First-principles data

## ordered Sn0.5Si0.5O2 (I41/amd)
DFT (PBE) results
calculated Eg (direct): 1.999 eV

## zinc blende gallium phosphide
PBE0@PBE results
calculated Eg (direct): 3.482 eV
observed: smallest direct gap = 2.9 eV (300 K)

## B3 aluminum arsenide
HSE06 hybrid DFT results
calculated Eg (direct): 2.866 eV
observed: smallest direct gap = 3.0 eV (approximate)

## AlTiCN (P3m1)
HSE06 hybrid DFT results
calculated Eg (direct): 1.632 eV

## cristobalite-type boron phosphate, at 4.5 GPa
PBE+D3(BJ) results
calculated Eg (direct): 8.220 eV

## KLaTe2 (R-3m)
DFT (PBEsol) results
calculated Eg (direct): 2.030 eV

## calcite-type cadmium carbonate, at 12 GPa
PBE0@PBE results
calculated Eg (direct): 6.711 eV

## zinc blende cadmium selenide, +0.8% biaxial strain in the (001) plane
DFT (PBEsol) results
calculated Eg (direct): 0.396 eV
observed: unstrained CdSe (sphalerite, F-43m): band gap = 1.7 eV (300 K, direct)

## orthorhombic SiS2 (Ibam)
PBE+D3(BJ) results
calculated Eg (direct): 2.961 eV

## cubic zinc indium sulfide, on the lattice of CdIn2S4
HSE06@PBE results
calculated Eg (direct): 1.934 eV
observed: unstrained ZnIn2S4 (P63mc): band gap = 2.46 eV (powder, diffuse reflectance)

## cubic indium phosphide (F-43m), -0.75% biaxial strain in the (001) plane
DFT (PBE) results
calculated Eg (direct): 0.711 eV
observed: unstrained InP (F-43m): band gap = 1.34 eV (298 K)

## 6H-SiC (P63mc), -1.5% uniaxial strain along [0001]
PBE+D3(BJ) results
calculated Eg (direct): 3.132 eV
observed: unstrained SiC (3C, F-43m): smallest direct gap = 6.0 eV (298 K)

## zinc blende aluminum phosphide (F-43m)
DFT (PBE) results
calculated Eg (direct): 3.059 eV
observed: smallest direct gap = 3.63 eV (zincblende, 4 K, optical)

## hexagonal diamond silicon (P63/mmc), +3% biaxial strain in the (10-10) plane
r2SCAN meta-GGA results
calculated Eg (direct): 1.196 eV
observed: unstrained Si (phase not stated): smallest direct gap = 3.4 eV (4.2 K, at Γ point)

## rock salt sodium fluoride, -1% uniaxial strain along [111]
GW (G₀W₀@PBE) results
calculated Eg (direct): 10.56 eV
observed: unstrained NaF (Fm-3m): band gap = 11.5 eV (approximate value)

## CdI2-type ZnH2O2
GW (G₀W₀@PBE) results
calculated Eg (direct): 5.092 eV

## cubic perovskite CsHgF3, at 2.5 GPa
HSE06@PBE results
calculated Eg (direct): 5.199 eV

## scheelite-type NaO4I
LAK results
calculated Eg (direct): 2.760 eV

## rosiaite (lead metaantimonate)
r2SCAN meta-GGA results
calculated Eg (direct): 2.927 eV

## 3R-CuRhO2
rSCAN results
calculated Eg (direct): 1.446 eV

## ordered Mg0.5Cd0.5S (R3m)
HSE06@PBE results
calculated Eg (direct): 2.894 eV

## antifluorite potassium selenide, at 2 GPa
PBE0@PBE results
calculated Eg (direct): 4.242 eV

## pyrite-type magnesium ditelluride
DFT (PBE) results
calculated Eg (direct): 1.097 eV

## defect chalcopyrite CdGa2Te4 (I-4)
DFT (PBEsol) results
calculated Eg (direct): 1.105 eV